ZnInAlSeTe3 (P1) by SevenNet-l3i5 (machine-learned potential) => lowest optical phonon frequency at Γ (imaginary shown as negative) 57.96 cm-1
MoPt2-type Ni2V, +3% uniaxial strain along [001] by vdW-DF3-opt2 => mean density of states in a window of roughly ±0.2 eV centred on EF 0.866 states/eV per atom, avg. Fermi velocity vF 3.377 10⁵ m/s, strain energy Es 7.494 meV per atom, uniaxial tensile stress (negative in compression) 7.152 GPa
CsP3Zn4 (P4/mmm, #123) by PBEsol => mean atomic volume 20.7 Å³/atom; vs measured: volume 21.56 Å³/atom (200 K, diffraction)
LiAl2NbO6 (R3) by DD-r²SCANH => theoretical lowest direct bandgap 6.295 eV
ordered Mg0.75Hg0.25S (P-43m, #215), at 2 GPa by GW (G0W0 from PBE) => theoretical lowest direct bandgap 3.331 eV
wurtzite HgTe (P63mc) by HSE06 (remark: doubtful: it includes the strain energy of another functional's geometry) => ΔEf -0.27 eV/atom; vs measured: HgTe (cubic, F-43m): formation enthalpy -32.2 kJ/mol (298 K)
Ta2Tl (I4/mmm, #139) by PBEsol (remark: without LO-TO splitting) => highest phonon wavenumber at q = 0 (without LO–TO splitting) 155 cm-1
KNa2Sb (Fm-3m, #225) by PBEsol => mean atomic volume 28.4 Å³/atom